DFT results

| Crystal | Space group | Case | Theory | Remark | Result | expt. |
|---|---|---|---|---|---|---|
| Ga2Zn2Ca2Ba (11-20) surface | R-3m, rhombohedral | 6.8 Å slab | PBEsol | - | work function 2.97 eV | - |
| SnAu2Ba2As | P-6m2, hexagonal | Ge-for-As substitution, substitution level 1/4 | vdW-DF3-opt2 | doubtful: it includes the strain energy of another functional's geometry | substitution energy 0.85 eV | - |
| InZr4Sc | C2/m, monoclinic | Nb-for-Sc substitution, substitution level 1/6 | LDA | doubtful: it includes the strain energy of another functional's geometry | substitution energy 0.59 eV | - |
| YBiO4 | P2/c | (001) surface, 5.4 Å film | LDA | - | electron affinity 6.10 eV | - |
| TiCdNa2O4 (100) surface | I-4, tetragonal | 7.6 Å slab | GW (G₀W₀@r2SCAN) | - | theoretical band gap 4.55 eV | - |
| GaAuZr4 | P4/mcc, tetragonal | neutral Zr on the Au site, supercell of 24 atoms | PBEsol | - | density of states within about 0.4 eV of the Fermi level 1.133 states/eV per atom | - |
| Pb2AsI | R3m | neutral As-on-Pb antisite (3-fold site), 28-atom cell, from the pure elements | HSE06 | doubtful: it includes the strain energy of another functional's geometry | defect formation energy 1.44 eV | - |
| ordered Sc0.375In0.25Al0.375N | P2/m, monoclinic | neutral vacancy on the In sublattice (site 2 of 2), 32-site supercell, all Δμ = 0 relative to the elemental phases | r²SCAN | - | defect formation energy 5.01 eV | - |
| ordered Mg0.2Cd0.4Zn0.4Se | R3m, rhombohedral | neutral vacancy on the Se sublattice (next to 1 Cd and 3 Mg), 40-site supercell, all Δμ = 0 relative to the elemental phases | SCAN+rVV10 | doubtful: it includes the strain energy of another functional's geometry | defect formation energy 3.76 eV | - |
| SnNi6Te2 | I4mm, tetragonal | - | HSE12s | - | theoretical band gap 0.00 eV | - |
| half-Heusler RhTiSb | - | - | PBEsol | - | lowest optical phonon at the zone centre (negative if imaginary) 208.7 cm⁻¹ | - |
| molybdenum mononitride (MoN) | P63/mmc, hexagonal | As-for-Mo substitution (site 1 of 2), substitution level 1/16 | r2SCAN+SOC | - | density of states within about 0.4 eV of the Fermi level 0.364 states/eV per atom | - |
| Pd2Ta | I4/mmm, tetragonal | - | optB88-vdW | - | volume 16.2 Å³ per atom | Pd2Ta (Immm): volume 15.36 Å³/atom (diffraction) |
| AlGaSrSe4 (101) surface | P4/nbm, tetragonal | 12.0 Å slab | LDA | - | electron affinity 4.16 eV | - |
| AuScBa (100) surface | P4/nmm, tetragonal | 9.6 Å slab | rev-vdW-DF2 | doubtful: it includes the strain energy of another functional's geometry | surface energy 0.81 J/m² | - |
| Ti2PbSrO6 | C2/m, monoclinic | neutral vacancy on the Pb sublattice, supercell of 40 atoms | HSE06 | - | mean outward shift of the defect site's first shell of neighbours 0.223 Å; largest shift of a host atom 0.519 Å | - |